{"compound": "MoSSe", "space_group": "P-6m2", "method": "PBE+D3(BJ)", "average volume per atom [Å³/atom]": 18.5}
{"compound": "ZrMoP2", "space_group": "Imm2", "system": "+1.5% uniaxial strain along [001]", "method": "PBEsol", "average volume per atom [Å³/atom]": 16.1}
{"compound": "YAgCr2O6", "space_group": "Pmn21", "method": "PBE+U", "average volume per atom [Å³/atom]": 11.2}
{"compound": "Cd3MgSe3Te", "space_group": "P3m1", "system": "+1.5% uniaxial strain along [11-20]", "method": "PET-MAD-S 1.6 (machine-learned potential)", "average volume per atom [Å³/atom]": 30.0}
{"compound": "GaAlAs2", "space_group": "P-4m2", "system": "-4.5% biaxial strain in the (001) plane", "method": "PBEsol", "average volume per atom [Å³/atom]": 21.7}
{"compound": "Co2SnSi", "space_group": "Imm2", "system": "-2% biaxial strain in the (100) plane", "method": "PBE", "average volume per atom [Å³/atom]": 14.5}
{"compound": "β-BeO", "method": "r2SCAN", "average volume per atom [Å³/atom]": 7.1, "measured": "volume 6.97 Å³/atom (diffraction)"}
{"compound": "Pb4SSeTe2", "space_group": "R3m", "system": "+2% biaxial strain in the (0001) plane", "method": "GFN1-xTB (tight binding)", "average volume per atom [Å³/atom]": 27.4}
{"compound": "Li2TaNbO6", "space_group": "R-3", "system": "+4.5% uniaxial strain along [0001]", "method": "MACE-MPA-0+D3(BJ) (machine-learned potential)", "average volume per atom [Å³/atom]": 11.0}
{"compound": "ZrW4Ti3Si8", "space_group": "Pm", "method": "PBE", "average volume per atom [Å³/atom]": 14.9}
{"compound": "RuGe", "space_group": "Pm-3m", "method": "CHGNet 0.3.0 (machine-learned potential)", "average volume per atom [Å³/atom]": 14.2}
{"compound": "NbWN2Cl2", "space_group": "Cm", "method": "vdW-DF", "average volume per atom [Å³/atom]": 17.0}
{"compound": "Ta2TiN3", "space_group": "P-6m2", "system": "at 4 GPa", "method": "LDA", "average volume per atom [Å³/atom]": 9.9}
{"compound": "ZnPbS2", "space_group": "P4mm", "method": "MACE-MPA-0 (machine-learned potential)", "average volume per atom [Å³/atom]": 25.2}
{"compound": "zincblende SiC", "method": "PBE+rVV10L", "average volume per atom [Å³/atom]": 10.5, "measured": "volume 10.35 Å³/atom (diffraction)"}
{"compound": "NiHg", "space_group": "Pm-3m", "method": "MACE-MPA-0 (machine-learned potential)", "average volume per atom [Å³/atom]": 15.7, "measured": "NiHg (P4/mmm): volume 13.98 Å³/atom (diffraction)"}